Calculated properties

At the MACE-MPA-0 (machine-learned potential) level, Co4HfNbSi4 (cobalt hafnium niobium silicide) (space group Cmmm) (+0.8% uniaxial strain along [100]) shows a lowest q = 0 optical phonon frequency ν_opt (minus sign if imaginary) of 79.38 cm-1.
According to PET-OMat-S (machine-learned potential), Si7Ge9 (space group P3m1) (+2.4% uniaxial strain along [0001], other dimensions held) (remark: without LO-TO splitting) has a highest optical phonon frequency at Γ of 458 cm-1.
According to TASK, K2BaSrI6 (potassium barium strontium iodide) (space group R3) has an electron effective mass of 1.74 m_0.
According to DFT-LDA, GeSb2Te4 (space group R3m) (remark: without LO-TO splitting) has a highest optical phonon frequency at Γ of 184 cm-1. As measured, GeSb2Te4 (alloy, R-3m) has a highest zone-centre phonon of 172.5 cm⁻¹ (film, Raman scattering at 633 nm).
At the r²SCAN level, K3Ag3AsP (space group R3m) shows an E_form of -0.43 eV/atom.
According to vdW-DF-cx, RbLiMgSe2 (rubidium lithium magnesium selenide) (space group I-4m2) has a lowest q = 0 optical phonon frequency ν_opt (minus sign if imaginary) of 53.52 cm-1.
At the HSE level, MgZn3Se2Te2 (space group P3m1) (-3.6% biaxial strain in the (0001) plane) shows a theoretical E_g^dir of 1.514 eV, a ΔE vs. the undeformed cell of 22.55 meV/atom and an average in-plane normal stress (+ tensile, − compressive) of -3.902 GPa.
At the HSE level, AgGaTe2 (silver gallium telluride) (space group P3m1) shows a theoretical energy band gap of 0.00 eV. As measured, AgGaTe2 (I-42d) has a band gap of 1.32 eV.
At the HSE06+D3(BJ) level, Sc3VO4Cl4 (space group Fmm2) shows an E_form of -3.00 eV/atom.
At the GGA-PBEsol level, Ag2Au2Al intermetallic (space group C2/m) shows an Au–neighbour distance averaged over the 12 closest atoms of 2.865 Å and an Ag–neighbour distance averaged over the 12 closest atoms of 2.857 Å.
At the PET-OMAD-S (machine-learned potential) level, FeAs2 (iron arsenide) (space group Pnnm) (at 4 GPa) shows a mean atomic volume of 14.4 Å^3/atom. Experiment gives FeAs2 (Pnnm) at ambient pressure a volume of 15.19 Å³/atom (diffraction).
At the r²SCAN level, PbSc2RuO6 (lead scandium ruthenium oxide) (space group R3) (remark: without LO-TO splitting) shows a highest optical phonon frequency at Γ of 630 cm-1.
At the optPBE-vdW level, Ca4TeSeF4 (space group Cmmm) shows a theoretical E_g^dir of 2.538 eV.
According to GGA-PBEsol, Zr4Ni4AlGaSb2 (space group I-4) (remark: doubtful) has a directionally averaged hole effective mass (harmonic mean) of 0.687 m_0.
According to PET-OMat-S (machine-learned potential), Zn5S2SeTe2 (space group Cm) has a mean atomic volume of 24.4 Å^3/atom.
According to ωB97X, GaSiS (space group R-3m) has a theoretical energy band gap of 6.34 eV.
At the LC-ωPBE level, MgZnSn2As4 (magnesium zinc tin arsenide) (space group I-4) (-1% biaxial strain in the (100) plane) shows a theoretical E_g^dir of 5.495 eV, a ΔE vs. the undeformed cell of 1.583 meV/atom and an average in-plane normal stress (+ tensile, − compressive) of -1.019 GPa.
At the HSE level, MgPb4Te3SSe (space group Cm) shows a S–neighbour distance averaged over the 6 closest atoms of 2.989 Å and a Te–neighbour distance averaged over the 6 closest atoms of 3.188 Å.
At the r²SCAN level, Be2Zn3SSe4 (space group R3m) (at 4 GPa) (remark: without LO-TO splitting) shows a highest optical phonon frequency at Γ of 576 cm-1.
At the rVV10 level, MgVI3Br (space group C2/m) shows a directionally averaged hole effective mass (harmonic mean) of 2.449 m_0, a VRH shear modulus G of 11.07 GPa, a Hill Young's modulus E_H of 28.28 GPa, a highest Gamma-point phonon wavenumber of the calculated cell of 244.2 cm-1, a highest spin moment of any atom of 2.725 μB and a ΔH_mix relative to MgVI4 (P2/m) and MgVBr4 (P2/m) of 7.847 meV/atom.
According to HSE, Sr2Ag2AsPO8 (space group Amm2) has an E_form of -1.99 eV/atom.
According to GGA-PBEsol, Ni2C (nickel carbide) (space group Pnnm) (remark: without LO-TO splitting) has a highest optical phonon frequency at Γ of 687 cm-1.
At the HSE06+D3 level, Bi2Se2IBr (space group Pm) shows a theoretical energy band gap of 1.90 eV.
At the r2SCAN+D3(BJ) level, MgTl2Se4 (space group R-3m) shows a lowest q = 0 optical phonon frequency ν_opt (minus sign if imaginary) of 20.25 cm-1.